First-principles data

Within PBE, trigonal Hf3Mo2N6W (space group P3) is found to have an average DOS within approximately ±0.4 eV of the Fermi level of 0.178 states/eV per atom and a mixing energy relative to HfWN2 and HfMoN2 in the P-6 structure of -7.771 meV atom⁻¹.
Within r2SCAN+D3(BJ), a neutral S vacancy (site 6 of 6) in NbWS3Se (space group P1) (24-atom cell) is found to have an average DOS within approximately ±0.4 eV of the Fermi level of 0.340 states/eV per atom.
Within r²SCAN, monoclinic AlAu (space group P2_1/m) is found to have a calculated band gap of 0.0 eV. In the lab, it shows a band gap of 0 eV (monoclinic B31, metallic, no gap).
Within MS2, the point defect Ga_{Si} (9-fold site) in hexagonal HfReSi (space group P-62m) (x_Ga = 16.7%) is found to have an average DOS within approximately ±0.4 eV of the Fermi level of 0.406 states/eV per atom.
tetragonal B2CNi2Pr (space group I4/mmm) was studied in PBEsol, where its a-axis lattice constant equals 3.591 Å, its c lattice constant equals 10.07 Å, its ρ equals 7.467 g/cm³, its mean nearest-neighbor separation equals 1.860 Å and its shortest nearest-neighbor distance equals 1.496 Å. As measured, B2CNi2Pr (I4/mmm) has a = 3.7, c = 9.989 Å (tetragonal body-centred borocarbide, single crystal, single-crystal X-ray diffraction).
The (010) facet of monoclinic AlAs4Ga4Sb (space group Cm) (6.1 Å thick film) was studied in r2SCAN+rVV10 (remark: doubtful: it includes the strain energy of another functional's geometry), where its surface energy per unit area equals 0.9 J/m².
orthorhombic Ca3N4SrZn2 (space group Amm2) was studied in PW91 (remark: doubtful: it includes the strain energy of another functional's geometry), where its E_form equals -0.7 eV/atom.
Within HSE06, the (001) facet of galena (PbS) (space group Fm-3m) (8.9 Å thick film) is found to have an E_vac − E_CBM of 3.3 eV. In the lab, PbS (Fm-3m) shows an electron affinity of 4.6 eV (300 K).
The (100) surface of Li4AgCl5 (space group I4/mmm) (3.7 Å film) was studied in PBE, where its IP equals 6.4 eV.
Within PBE, the (11-20) facet of trigonal Ge5Si (space group P3m1) (8.1-Å-thick slab passivated with hydrogen) is found to have an IP of 4.5 eV.
Within PW91, the (100) facet of orthorhombic CSiTi2 (space group Pmn2_1) (8.9 Å thick film) is found to have an average DOS within approximately ±0.2 eV of the Fermi level of 0.448 states/eV per atom.
Zn3CdTe4 (space group Pm-3m) was studied in PET-OMAD-S (machine-learned potential) (remark: doubtful: the cell and its end members may not have kept one structure), where its mixing energy relative to CdTe and ZnTe in the Fm-3m structure equals 24.66 meV atom⁻¹.
The neutral point defect Bi_{Sb} in rhombohedral BiLa2Sb (space group R-3m) (28 atoms per supercell, pure elements as reference) was studied in LDA (remark: doubtful: it includes the strain energy of another functional's geometry), where its ΔE_f equals 0.3 eV.
monoclinic AlB3P4 (space group C2/m) was studied in rVV10, where its average interlayer distance d equals 7.159 Å.
Within r2SCAN+SOC, SnPbSe2 (space group P4/mmm) is found to have an average volume per atom of 28 A^3/atom.
Within PET-OMat-S (machine-learned potential), the neutral point defect Ga_{Al} in rhombohedral AlGa3O6 (space group R3) (40 atoms per supercell, pure elements as reference) is found to have a ΔE_f of 3.0 eV.
The neutral point defect Mg_{i} in trigonal MgO4Zn3 (space group P3m1) (32 atoms per supercell, pure elements as reference) was studied in PBEsol, where its ΔE_f equals 2.0 eV.
Within WC, orthorhombic TaW (space group Cmmm) is found to have an average DOS within approximately ±0.2 eV of the Fermi level of 0.762 states/eV per atom and a Fermi-surface average of v_F of 6.274 10⁵ m/s.
Within PBE, orthorhombic Al4P3Sb (space group Amm2) is found to have an average volume per atom of 23 A^3/atom.
The (0001) facet of rhombohedral Rh2S3 (space group R-3c) (5.3 Å thick film) was studied in HSEsol (remark: doubtful: the step to a band edge, which was taken from another method's bands, may not hold here), where its calculated min. direct gap equals 0.790 eV. When bulk Rh2S3 (Pbcn) is measured, the band gap is 0.8 eV (300 K, thermal activation).
Within WC, the (11-20) facet of w-BN (8.9 Å thick film) (remark: doubtful: it includes the strain energy of another functional's geometry) is found to have a surface energy per unit area of 2.8 J/m².
The (11-20) facet of trigonal CrSb2Ti (space group P-3m1) (4.0 Å thick film) was studied in PBEsol, where its surface energy per unit area equals 1.2 J/m².
The (110) facet of L10 FeNi (space group P4/mmm) (3.5 Å thick film) was studied in PBEsol, where its mean nearest-neighbor separation equals 2.388 Å, its slab thickness d between the centres of the outermost atoms equals 1.677 Å and its shortest nearest-neighbor distance equals 2.370 Å.
Within PBEsol, orthorhombic GeO4Ti (space group Cmmm) is found to have an a-axis lattice constant of 6.403 Å, a b lattice parameter of 6.429 Å and a c lattice constant of 2.894 Å.